SrAg4Zn (P-6m2), ε_biax = +3% in the (0001) plane / r²SCAN / electronic density of states near the Fermi level (within about 0.2 eV) 0.392 states/eV per atom / E(ε) − E(0) 10.73 meV/atom / average in-plane stress (σxx + σyy)/2 (tensile > 0) 2.507 GPa
BaPtCdGa2 (I-4m2), -2.25% uniaxial strain along [110], other dimensions held / r2SCAN-L / electronic density of states near the Fermi level (within about 0.2 eV) 0.647 states/eV per atom
TbPtBi (F-43m) / GGA-PBEsol / electronic density of states near the Fermi level (within about 0.2 eV) 2.726 states/eV per atom / ⟨vF⟩ 0.378 10⁵ m/s / spin polarisation near the Fermi level -96.86 % / maximum atom-resolved spin moment 5.773 μ_B
Ti2Nb3Ru5 (P4/mmm), shear strain of +4.5% between the [001] and [110] directions / TM / electronic density of states near the Fermi level (within about 0.2 eV) 0.903 states/eV per atom
Nb3Au (Pm-3n) / r2SCAN-L / electronic density of states near the Fermi level (within about 0.2 eV) 1.499 states/eV per atom
Fe2Pt3Ni2 (Cm), -3% biaxial strain in the (010) plane / rMS-RPBEl / electronic density of states near the Fermi level (within about 0.2 eV) 0.839 states/eV per atom / spin polarisation near the Fermi level -47.31 % / maximum atom-resolved spin moment 3.021 μ_B
CrIr3 (P63/mmc), uniaxial strain ε = +1.5% along [0001] / GGA-PBEsol / electronic density of states near the Fermi level (within about 0.2 eV) 0.794 states/eV per atom / spin polarisation near the Fermi level 29.41 % / maximum atom-resolved spin moment 0.781 μ_B / magnetocrystalline anisotropy energy (positive for an easy axis) -0.095 meV/atom / Ku -1.134 MJ/m³ / local orbital moment on the most magnetic species 0.055 μ_B
Ba2IrO6 (Fm-3m), ε_biax = +1.5% in the (110) plane / GGA-PBEsol / electronic density of states near the Fermi level (within about 0.2 eV) 0.592 states/eV per atom / E(ε) − E(0) 2.022 meV/atom / average in-plane stress (σxx + σyy)/2 (tensile > 0) 1.442 GPa
Pb2Cd3SeTe4 (I4mm), at 1.5 GPa / r²SCAN / electronic density of states near the Fermi level (within about 0.2 eV) 0.176 states/eV per atom
Mo2WRu4Co (C2/m) / GGA-PBEsol / electronic density of states near the Fermi level (within about 0.2 eV) 0.870 states/eV per atom
TiCo (Pm-3m) / DFT-LDA (remark: not the ground state) / electronic density of states near the Fermi level (within about 0.2 eV) 1.326 states/eV per atom / ⟨vF⟩ 3.258 10⁵ m/s / maximum atom-resolved spin moment 0.000 μ_B
W3N (P6322) / GGA-PBEsol / electronic density of states near the Fermi level (within about 0.2 eV) 0.528 states/eV per atom
SrAuPb2Ge (I4mm) / HSE / electronic density of states near the Fermi level (within about 0.2 eV) 0.323 states/eV per atom
Sr2FePbO6 (I4/m) / GGA-PBEsol (remark: not the ground state) / electronic density of states near the Fermi level (within about 0.2 eV) 0.254 states/eV per atom / spin polarisation near the Fermi level -46.70 % / maximum atom-resolved spin moment 2.509 μ_B
Ti4WCu3 (P4/mmm) / WC / electronic density of states near the Fermi level (within about 0.2 eV) 0.972 states/eV per atom / spin polarisation near the Fermi level 0.72 % / maximum atom-resolved spin moment 0.600 μ_B
Mg2Y3 (P4/mmm), at 1.5 GPa / GGA-PBEsol / electronic density of states near the Fermi level (within about 0.2 eV) 1.260 states/eV per atom
CoPtGeSi (Pmc21) / r²SCAN / electronic density of states near the Fermi level (within about 0.2 eV) 0.198 states/eV per atom
Zr2VCu3 (P4/mmm) / GGA-PBEsol / electronic density of states near the Fermi level (within about 0.2 eV) 1.114 states/eV per atom / polycrystalline shear modulus in the Voigt-Reuss-Hill approximation 28.48 GPa / Young's modulus (Voigt–Reuss–Hill average) 80.09 GPa / elastic constant C11 148.2 GPa / elastic constant C12 134.6 GPa / elastic constant C13 136.4 GPa
Fe2CrCSn (P4/mmm), ε_biax = -1% in the (001) plane / r²SCAN / electronic density of states near the Fermi level (within about 0.2 eV) 0.638 states/eV per atom / spin polarisation near the Fermi level -28.78 % / maximum atom-resolved spin moment 2.160 μ_B
MoPtGa (Cmmm), +2% uniaxial strain along [100] / r²SCAN / electronic density of states near the Fermi level (within about 0.2 eV) 0.582 states/eV per atom / E(ε) − E(0) 1.752 meV/atom / uniaxial stress (tension positive) 1.531 GPa
NbWCo4 (F-43m) / DFT-LDA / electronic density of states near the Fermi level (within about 0.2 eV) 1.790 states/eV per atom / spin polarisation near the Fermi level -10.33 % / maximum atom-resolved spin moment 0.284 μ_B
LuPo (Fm-3m) / GGA-PBEsol / electronic density of states near the Fermi level (within about 0.2 eV) 0.676 states/eV per atom / ⟨vF⟩ 6.878 10⁵ m/s
CrMoO6 (P4/mmm), at 5 GPa / r2SCAN+rVV10 / electronic density of states near the Fermi level (within about 0.2 eV) 0.438 states/eV per atom
Mn3Si (Fm-3m) / DFT-LDA / electronic density of states near the Fermi level (within about 0.2 eV) 1.217 states/eV per atom / ⟨vF⟩ 1.729 10⁵ m/s / spin polarisation near the Fermi level 50.65 % / maximum atom-resolved spin moment 1.809 μ_B [lab value: ordered moment = 1.72 μB (single crystal, for Mn, single-crystal neutron diffraction)]